In2AlAs3 in #139 by r²SCAN+rVV10 → density of states within about 0.2 eV of the Fermi energy 0.460 states/eV per atom
CaMgPt4 in #216 by DFT-r2SCAN → density of states within about 0.2 eV of the Fermi energy 0.749 states/eV per atom
Co3AgCu2 in P3m1 by DFT (LDA) → density of states within about 0.2 eV of the Fermi energy 0.781 states/eV per atom, spin polarization near the Fermi level -59.01 %, maximum local spin moment 1.702 μ_B
In2B2As3Sb in #42 by OFR2 → density of states within about 0.2 eV of the Fermi energy 0.057 states/eV per atom
Mg2Zr4CN in P-3m1 by DFT-r2SCAN → density of states within about 0.2 eV of the Fermi energy 0.614 states/eV per atom
FePd in #166 by DFT-r2SCAN → density of states within about 0.2 eV of the Fermi energy 0.890 states/eV per atom, mean Fermi velocity ⟨v_F⟩ 3.866 10⁵ m/s, spin polarization near the Fermi level -70.17 %, maximum local spin moment 3.163 μ_B; vs observed: FePd (P4/mmm): ordered moment 3.01 μB (powder, for Fe, neutron diffraction at room temperature)
TaFeCo4 in F-43m by DFT-r2SCAN → density of states within about 0.2 eV of the Fermi energy 0.992 states/eV per atom, spin polarization near the Fermi level -60.01 %, maximum local spin moment 2.994 μ_B
Nb2BiN6 in #12, with the lattice vectors of Nb2BiO6 by DFT-r2SCAN → density of states within about 0.2 eV of the Fermi energy 0.936 states/eV per atom